Computed values

MgTl2SiTe4 (I-42m, No. 121), (100) surface, 16.7 Å film by GGA-PBEsol -> surface energy 0.19 J/m2
CaZn3Al (I4mm, No. 107), (100) surface, 6.2 Å film by HSE -> density of states within about 0.2 eV of the Fermi level 0.486 states/eV per atom
CuFeSb (P4/nmm, No. 129) by r²SCAN -> net magnetic moment 0.87 μB/atom; vs expt.: saturation moment per atom 0.5667 μB (polycrystal, 2 K, SQUID magnetometry)
Y4Sb3S (Cmmm, No. 65) by optB88-vdW -> density of states within about 0.4 eV of the Fermi level 0.279 states/eV per atom
UCoAs2 (P4/nmm, No. 129), substitutional La impurity at the U site, 1 in 8 by r²SCAN (remark: doubtful) -> density of states within about 0.4 eV of the Fermi level 0.601 states/eV per atom, spin polarisation near the Fermi level -28.70 %, net spin moment of the cell 1.502 μB, largest spin moment on one atom 2.035 μB
KNa2AsI6 (R3, No. 146), substitutional Zn impurity at the As site, 1 in 4 by N12 -> net spin moment of the cell 1.005 μB, largest spin moment on one atom 0.083 μB
MgYPt2 (Fm-3m, No. 225), (110) surface, 7.0 Å film by HSE -> theoretical band gap 0.00 eV
ScInS2 (P63/mmc, No. 194), substitutional Te impurity at the S site, 1 in 16 by r²SCAN (remark: doubtful: the cells may differ in a second way, such as a distortion that only some of them made, so their differences needn't come from the stated change) -> lattice constant a 3.757 Å, lattice constant c 15.35 Å, mean distance from the doped site to its 3 nearest neighbours 2.962 Å, change in volume per atom 4.122 %